Calculations on Pb3SiGe4 [#156] with PET-OMat-S (machine-learned potential) yield an E_f of 0.27 eV atom⁻¹.

Calculations on bütschliite K2CaC2O6 (-1.5% biaxial strain in the (0001) plane, other dimensions held) with GGA-PBE yield a frequency of the lowest Γ-point optical mode (negative values denote imaginary frequencies) of 61.38 cm⁻¹, a mean electronic dielectric constant ε∞ of 2.545, a direction-averaged n(0) of 1.595 and a linear birefringence (e-ray index minus o-ray index) of -0.173. In experiments on unstrained K2CaC2O6 (R-3m), the refractive index is 1.453 (at 589 nm, along c).

With PBE+U, we obtain for a 2D form of LiF2 a vacuum work function of 9.81 eV.

With GGA-PBEsol, we obtain for rock salt PbSe [#225] a K0 of 54 GPa. Experimentally, it has a bulk modulus of 47.9 GPa (rock salt, 298 K, high-pressure neutron powder diffraction).

Calculations on Cs4CdNi3F12 [#166] with r²SCAN yield an E_f of -2.65 eV atom⁻¹.

Calculations on PtCuAl2 [#164] with PET-OMAD-S (machine-learned potential) yield a c11 of 96.21 GPa, a c12 of 116.1 GPa, a c13 of 85.94 GPa, a c33 of 238.5 GPa and a c44 of 50.76 GPa.

With GGA-PBEsol, we obtain for TiVO4 [Pnc2] (-3% uniaxial strain along [001], other dimensions held) a net spin moment of 0.17 μB per atom.

Calculations on TaTi2Se6 [#12] with r2SCAN+rVV10 yield a mean Ta-site bond distance (CN = 6) of 2.581 angstrom.